Simulation summary

optB86b-vdW run on (SF₃)(BF₄) (trifluorosulfonium tetrafluoroborate) (space group F23, #196) finished: cell volume per atom = 20 A^3/atom; vs experimental value: (SF3)(BF4) (Pnma): volume 13.77 Å³/atom (diffraction)
r2SCAN run on Be₂VN₃ (space group Cmc2₁, #36) finished: cell volume per atom = 9 A^3/atom
r2SCAN run on Mg₃B₅C (space group P6̄m2, #187) finished: cell volume per atom = 9 A^3/atom
HSE06 run on LiMoO₂ (space group F4̄3m, #216) finished: cell volume per atom = 9 A^3/atom
HSE06 run on BaHfP₂ (space group R3̄m, #166) finished: cell volume per atom = 24 A^3/atom
r2SCAN run on Ga4Bi3As (space group I-42m) finished: cell volume per atom = 29 A^3/atom
r2SCAN run on LiSr4CeCd4As7 (space group P63/mmc) finished: cell volume per atom = 26 A^3/atom
r2SCAN run on Ga₃PTe₃ (space group Pc, #7) finished: cell volume per atom = 28 A^3/atom
r2SCAN+U run on Sr₃CaMn₂O₈ (space group P4mm, #99) finished: cell volume per atom = 12 A^3/atom
r2SCAN+U run on CsMo3O8 (space group P-3m1) finished: cell volume per atom = 20 A^3/atom
r2SCAN+rVV10 run on Ba₁₆GeO₁₇ (space group P2₁/m, #11) finished: cell volume per atom = 21 A^3/atom
PBEsol run on CaTi2NbIn2 (space group P4/mmm) finished: cell volume per atom = 21 A^3/atom
r2SCAN run on Pd5CuHg3 (space group I4mm) finished: cell volume per atom = 16 A^3/atom
r2SCAN+rVV10 run on ZnTaWN₃ (space group P3m1, #156) finished: cell volume per atom = 11 A^3/atom
r2SCAN run on Ca₇ZrIrZn (space group Cmcm, #63) finished: cell volume per atom = 35 A^3/atom
r2SCAN run on HfTiO₄ (hafnium titanate) (space group P2₁/c, #14) finished: cell volume per atom = 11 A^3/atom
optB86b-vdW run on AgOCN (silver cyanate) (space group P2₁/m, #11) finished: cell volume per atom = 15 A^3/atom; vs experimental value: volume 14.89 Å³/atom (diffraction)
r2SCAN run on RaIn₄Se₇ (space group Pc, #7) finished: cell volume per atom = 32 A^3/atom
r2SCAN run on PdPtZn₂ (space group P4/mmm, #123) finished: cell volume per atom = 14 A^3/atom
r2SCAN+rVV10 run on Ba₄PtTe (space group R3̄m, #166) finished: cell volume per atom = 49 A^3/atom
r2SCAN+rVV10 run on LiY6Al3S14 (space group P3) finished: cell volume per atom = 20 A^3/atom
r2SCAN+rVV10 run on Er₃BiMgSe₃ (space group Pm3̄m, #221) finished: cell volume per atom = 25 A^3/atom
r2SCAN run on Pd₆Ga₂S₉ (space group F222, #22) finished: cell volume per atom = 20 A^3/atom
r2SCAN run on Fe₂CoCuBe₄ (space group P4/mmm, #123) finished: cell volume per atom = 9 A^3/atom